First-principles data

DFT (r2SCAN) predicts that Al4 Sr1 (space group I4/mmm, no. 139) has an average volume per atom of 22.1 Å³ per atom.

MACE-MPA-0 (machine-learned potential) gives Ge1 O4 V1 (space group Cmmm, no. 65) an average volume per atom of 10.1 Å³ per atom.

DFT-PBEsol gives orthorhombic perovskite CaRuO3 an average volume per atom of 11.1 Å³ per atom. Measurements on it find a volume of 11.29 Å³/atom (diffraction).

DFT-PBEsol gives Ge2 Si1 Sn3 (space group Imm2, no. 44) an average volume per atom of 27.9 Å³ per atom.

DFT-PBE gives Ti3V2Si3 (space group P63/mcm) an average volume per atom of 14.5 Å³ per atom.

MACE-MPA-0 (machine-learned potential) predicts that Ca1 Cr4 Mg1 O8 (space group F-43m, no. 216) (remark: not the ground state) has an average volume per atom of 11.6 Å³ per atom.

DFT (LDA) predicts that Co1 Mo1 Pt1 Ru1 Si8 (space group P2/m, no. 10) has an average volume per atom of 14.4 Å³ per atom.

GFN1-xTB (tight binding) gives ZrGeSi4N8 (space group P1) an average volume per atom of 11.2 Å³ per atom.

DFT-PBEsol gives ordered In0.8Ga0.2As0.8Sb0.2 (space group R3m, no. 160) an average volume per atom of 28.3 Å³ per atom.

PET-OMAD-S (machine-learned potential) gives HfTiN2 (space group P4/nmm) an average volume per atom of 10.5 Å³ per atom.

DFT-PBE predicts that Fe3 Y1 (space group R-3m, no. 166) has an average volume per atom of 15.1 Å³ per atom.

DFT-PBEsol gives CuInS2 (space group Ama2) an average volume per atom of 20.8 Å³ per atom. Experimentally, CuInS2 (I-42d) has a volume of 21.20 Å³/atom (diffraction).

DFT-PBEsol predicts that Ba3 Nb2 O15 Sr2 Ta2 (space group P3m1, no. 156) has an average volume per atom of 13.7 Å³ per atom.

DFT-PBE predicts that stannite-type Cu2ZnGeS4 has an average volume per atom of 19.3 Å³ per atom.

DFT-PBE gives Cl3 Cs2 Hg1 I3 Pd1 (space group Fmm2, no. 42) an average volume per atom of 39.3 Å³ per atom.

MACE-MPA-0 (machine-learned potential) predicts that In5GaAl2N8 (space group Pm) has an average volume per atom of 14.0 Å³ per atom.

SevenNet-l3i5 (machine-learned potential) gives ordered Ge0.2Si0.8 (space group Cm, no. 8) an average volume per atom of 21.0 Å³ per atom.

DFT (r2SCAN) predicts that cubic perovskite BaZrO3 has an average volume per atom of 14.9 Å³ per atom. As measured, BaZrO3 (Pm-3m) has a volume of 14.73 Å³/atom (diffraction).

DFT (LDA) predicts that ordered Cd0.5Zn0.5Te (space group P3m1, no. 156) has an average volume per atom of 30.4 Å³ per atom.

r2SCAN+rVV10 gives Na6MnCl8 (space group Fm-3m) an average volume per atom of 22.6 Å³ per atom. In the lab, Na6MnCl8 (Fm-3m) shows a volume of 23.59 Å³/atom (diffraction).

DFT-PBE gives Al1 Ga1 O3 (space group R-3, no. 148) an average volume per atom of 9.4 Å³ per atom.

PET-OMAD-S+D3(BJ) (machine-learned potential) gives bulk Janus 3R-MoSSe an average volume per atom of 17.3 Å³ per atom.

DFT-PBEsol predicts that In2AlAsSb2 (space group P3m1) has an average volume per atom of 30.5 Å³ per atom.

BLYP gives Ge4 Ni2 Pd1 Pt1 (space group Pm, no. 6) an average volume per atom of 16.5 Å³ per atom.

PET-MAD-S 1.6 (machine-learned potential) gives GeC3Si12 (space group R3) an average volume per atom of 14.7 Å³ per atom.

DFT (LDA) gives As2 Ga3 P1 (space group Cm, no. 8) an average volume per atom of 21.6 Å³ per atom.

SevenNet-0 (machine-learned potential) predicts that ordered PbS0.75Se0.25 (space group Pmmm, no. 47) has an average volume per atom of 27.8 Å³ per atom.

MACE-MPA-0 (machine-learned potential) predicts that Au3 Bi1 (space group Pmmn, no. 59) has an average volume per atom of 21.6 Å³ per atom.

RPBE gives Hf1 O5 W1 (space group Pm, no. 6) an average volume per atom of 14.2 Å³ per atom.

PET-MAD-S 1.6 (machine-learned potential) gives As6 Ga5 In1 (space group Cm, no. 8) an average volume per atom of 23.7 Å³ per atom.

DFT-PBEsol predicts that low quartz (SiO2) has an average volume per atom of 12.9 Å³ per atom. Measurements on it find a volume of 13.03 Å³/atom (diffraction).

GFN1-xTB (tight binding) predicts that C6 Si5 Sn1 (space group Cm, no. 8) has an average volume per atom of 11.5 Å³ per atom.